DFT results

We ran rVV10 on ordered ReS0.75Se1.25 (No. 156) and found that its volume is 19.7 Å³ per atom.
When ordered Zr2Si0.75Ge0.25 (No. 89) is calculated with PBEsol, the volume is 19.0 Å³ per atom.
We ran PET-OMAD-S (machine-learned potential) on TiRuCN (No. 166) and found that its elastic constant C44 is 75.95 GPa, its Poisson's ratio (Hill average) is 0.337, its longitudinal speed of sound in a polycrystal is 7.164 km/s, its transverse speed of sound in a polycrystal is 3.551 km/s and its elastic Debye temperature is 556.8 K.
When Ba3Hf2O7 (I4/mmm) (-1.5% biaxial strain in the (100) plane) is calculated with GW (G0W0 from r²SCAN), the calculated band gap is 5.08 eV.
When Heusler ZrPd2Al (Fm-3m) is calculated with revTPSS, the volume is 16.4 Å³ per atom.
In experiments on PbCl2 (Pnma), the band gap is 4.86 eV (probably a direct gap, at an unstated temperature, from optical spectra, on microcrystals embedded in NaCl). We ran vdW-DF2 on PbCl2 (No. 11) (+1.5% biaxial strain in the (100) plane, other dimensions held) (remark: doubtful: the k-points may have missed a band edge, or a crossing of bands) and found that its calculated smallest direct gap is 3.506 eV.
We ran optB86b-vdW on LaTaGe (No. 129) (on the lattice of LaZrGe) and found that its density of states within about 0.2 eV of the Fermi level is 0.893 states/eV per atom.
We ran PBEsol on InSnSb (No. 186) (-1.2% uniaxial strain along [0001]) and found that its volume is 28.8 Å³ per atom.
We ran r²SCAN on HgCd4SeTe4 (R3m) and found that its energy of formation is -0.52 eV per atom.
We ran PBEsol on GaAlB2N4 (No. 160) and found that its mean electron mass is 0.41 electron masses.
When Cu2VTeS3 (No. 8) is calculated with r²SCAN+D3(BJ) (remark: without LO-TO splitting), the top optical phonon is 474 cm⁻¹.
When Pb3SeTe2 (No. 164) is calculated with LDA, the energy of formation is -0.41 eV per atom.
When ordered Sc0.5Ga0.5N (No. 129) is calculated with PBEsol, the volume is 10.4 Å³ per atom.
When Zr6GaZn (No. 187) is calculated with LAK, the density of states within about 0.2 eV of the Fermi level is 0.983 states/eV per atom.
When Ag2ZnI4 (No. 111) is calculated with WC, the volume is 34.7 Å³ per atom.
We ran PBEsol on D03 Fe3Ge (remark: without LO-TO splitting) and found that its top optical phonon is 268 cm⁻¹.
We ran SCAN on Sc3CoAl3SiGe (P-6) (remark: doubtful: it includes the strain energy of another functional's geometry) and found that its energy of mixing from Sc3CoAl3Ge2 and Sc3CoAl3Si2 in the P-62m structure is -0.129 meV/atom.
When NbMoAl10 (No. 149) is calculated with r²SCAN-L, the calculated band gap is 0.00 eV.
When LaTi3 (P-6m2) is calculated with PBEsol, the lowest optical phonon at the zone centre (negative if imaginary) is 33.88 cm⁻¹.
When Al2BiSbO8 (No. 71) is calculated with RPA@r²SCAN, the energy of formation is -2.11 eV per atom.
We ran BEEF-vdW on ZrNi2P2 (No. 139) and found that its energy of formation is -0.83 eV per atom.
When NaBeAs (No. 187) is calculated with PBEsol+D3(BJ), the energy of formation is -0.34 eV per atom.
We ran PET-OMat-S+D3(BJ) (machine-learned potential) on Y2S2BrI (No. 25) and found that its shear modulus (Hill average) is 17.27 GPa, its Young's modulus (Hill average) is 42.99 GPa and its Poisson's ratio (Hill average) is 0.244.
In experiments on unstrained MnNi3 (Cu3Au(L1_2) type, ordered, Pm-3m), the saturation moment per atom is 1.1 μB (extrapolated to 0 K, highest reported value). When L12 MnNi3 (No. 221) (+2% uniaxial strain along [001]) is calculated with r²SCAN+rVV10, the net moment is 1.38 μB per atom.